DFT results

[PBEsol] In6Ir [P4/mmm], (110) in-plane biaxial strain of +3%: volume = 24.1 Å3/atom
[rev-vdW-DF2] BSeF [R3m]: volume = 16.1 Å3/atom
[PET-OMat-S+D3(BJ) (machine-learned potential)] zinc silicate [I-42m], P = 6 GPa: volume = 11.9 Å3/atom; vs experiment: Zn2SiO4 (R-3) at ambient pressure: volume 12.46 Å³/atom (diffraction)
[PET-OMat-S (machine-learned potential)] AlGaP2 [P-4m2], uniaxial strain ε = -1.5% along [100]: volume = 20.7 Å3/atom
[PET-OMat-S (machine-learned potential)] La3Bi6SbAs2 [C2/m], +0.5% biaxial strain in the (010) plane (remark: doubtful: it relaxed to a cell whose proportions differ from the given one's by over 8%): volume = 30.1 Å3/atom
[LDA] thallium bismuth sulfide [R-3m]: volume = 25.2 Å3/atom; vs experiment: volume 26.59 Å³/atom (295 K, diffraction)
[PBEsol] niobium dioxyfluoride [Imma]: volume = 15.1 Å3/atom
[r2SCAN] Ti2Se3 [R-3c], +0.5% biaxial strain in the (0001) plane: volume = 20.9 Å3/atom
[rSCAN] Ta3Nb [Immm], P = 8 GPa: volume = 17.4 Å3/atom
[PET-OMAD-S (machine-learned potential)] SrLiNaBr4 [Cm], P = 3 GPa: volume = 26.0 Å3/atom
[HISS] tetragonal calcium tungstate: volume = 12.9 Å3/atom; vs experiment: volume 13.03 Å³/atom (diffraction)
[HSE06] MgAg2SnS4 [I-4]: volume = 24.1 Å3/atom
[LDA] Nb3In [Pm-3n]: volume = 17.9 Å3/atom; vs experiment: volume 18.64 Å³/atom (diffraction)
[rVV10] Zr4S5Se3 [Cm]: volume = 24.2 Å3/atom
[PBEsol] Pb5STe4 [R-3m]: volume = 31.7 Å3/atom
[MACE-MPA-0 (machine-learned potential)] NbTa4 [R-3m]: volume = 18.3 Å3/atom
[PBEsol] ScSeF [Cmcm]: volume = 17.8 Å3/atom
[SevenNet-l3i5 (machine-learned potential)] MgLaCu2Ge2 [P-3m1]: volume = 18.5 Å3/atom
[PBEsol] bismuth tantalate [C2]: volume = 15.3 Å3/atom; vs experiment: BiTaO4 (Pnna): volume 13.72 Å³/atom (diffraction)
[r2SCAN] Ca2NH [P-3m1]: volume = 16.3 Å3/atom; vs experiment: Ca2NH (Fd-3m): volume 16.28 Å³/atom (293 K, diffraction)
[PBEsol] AlScN2 [C2/m], +3% biaxial strain in the (100) plane: volume = 10.3 Å3/atom
[r²SCAN+D3(BJ)-ATM] AlCdIrTi [F-43m]: volume = 15.6 Å3/atom
[r2SCAN] Pb2HgMgP4 [I-4]: volume = 26.7 Å3/atom
[TM] Mn5Fe [P-62m]: volume = 10.3 Å3/atom
[r²SCAN+SOC] ScMo5 [C2/m], +0.75% biaxial strain in the (001) plane: volume = 16.4 Å3/atom
[SevenNet-0 (machine-learned potential)] In2Cu2Zn2TiZr [P-4m2] (remark: doubtful: it relaxed to a cell whose proportions differ from the given one's by over 8%): volume = 16.8 Å3/atom
[SOGGA11] yttrium sulfide [Fddd]: volume = 26.9 Å3/atom; vs experiment: Y2S3 (P21/m): volume 23.57 Å³/atom (293 K, diffraction)
[r2SCAN] MoTi3 [Cmcm]: volume = 16.4 Å3/atom
[r2SCAN] CuNa2PS4 [I-4]: volume = 20.9 Å3/atom
[HSE03] Ni2PdMn [C2/m] (remark: doubtful: it relaxed to a cell whose proportions differ from the given one's by over 8%): volume = 13.4 Å3/atom
[r2SCAN] CdZn2Ge3As6 [C2]: volume = 23.5 Å3/atom
[r2SCAN] Mg2AsP3 [C2]: volume = 22.2 Å3/atom